| Formula | Space group | Method | Result | observed |
|---|---|---|---|---|
| LuNi2Be3 | P6/mmm | r²SCAN | modulus of elasticity in shear 67.5 GPa; Young's modulus of elasticity 174 GPa | - |
| Cs2CuAlP2 | P42/m | HSE06 | cell volume per atom 29.6 Å3/atom | - |
| Ni2Zn2Ge | I4/mmm | r²SCAN | crystallographic density D_x 8.67 g/cm³; E_hull (compound itself excluded from the hull) 88 meV atom⁻¹; E_coh per atom 3.37 eV per atom; electronic density of states at the Fermi level N(E_F) 0.40 per eV per atom | - |
| europium orthosilicate (Eu2SiO4) | P21 | PBE | largest local moment 6.71 Bohr magnetons; magnetization 1.51 T; energy by which FM order is favored over the best competing order 5 meV per magnetic atom | Eu2SiO4 (P21/c): ordered moment = 6.36 μB (for Eu, saturation magnetization per Eu ion); Eu2SiO4 (orthorhombic, Pnma): saturation moment per atom = 1.71 μB (powder, 0 K) |
| LiBO2 | P2/c | r2SCAN+rVV10 | crystallographic density D_x 2.21 g/cm³; E_hull (compound itself excluded from the hull) 68 meV atom⁻¹; E_coh per atom 5.94 eV per atom | LiBO2 (P21/c): density = 2.18 g/cm³ |
| lithium pyrosilicate (Li6Si2O7) | P-421m | HSE06 | calculated band gap 6.71 eV | - |
| cadmium arsenide (Cd3As2) | P42/nmc | r2SCAN+rVV10 | modulus of elasticity in shear 21 GPa; Young's modulus of elasticity 55 GPa | Cd3As2 (I41/acd): Young's modulus = 49 GPa (polycrystal, ultrasonic wave velocities) |
| Rb3BiF6 | Fm-3m | PBE | crystallographic density D_x 3.97 g/cm³; E_hull (compound itself excluded from the hull) 27 meV atom⁻¹; E_coh per atom 3.77 eV per atom | - |
| Li2ZrS3 | C2/m | PBE | cell volume per atom 18.1 Å3/atom | - |
| SrAgAs | P63/mmc | PBE | cell volume per atom 25.5 Å3/atom | volume = 24.55 Å³/atom (diffraction) |
| TlAuCl2 | Pnma | r2SCAN+rVV10 | formation energy from the elements -0.77 eV per atom | - |
| Lu2CuPS2 | R3m | r²SCAN | modulus of elasticity in shear 47 GPa; Young's modulus of elasticity 119 GPa | - |